DFT results

With r2SCAN, we obtain for hexagonal LaPdAs [P6₃/mmc] a theoretical density of 7.90 g/cm³, a cohesive energy of 5.03 eV/atom and a N(EF) of 0.12 per eV per atom.
As measured, AgCd (Pm-3m) has a volume of 18.46 Å³/atom (diffraction). With r2SCAN, we obtain for cubic AgCd [Fd3̄m] an average volume per atom of 19 Å³ per atom.
With r2SCAN, we obtain for YFe5PS3 [Pm] an average volume per atom of 16 Å³ per atom.
With r2SCAN+rVV10, we obtain for trigonal LaBiOSe₂ [P3̄m1] an average volume per atom of 25 Å³ per atom.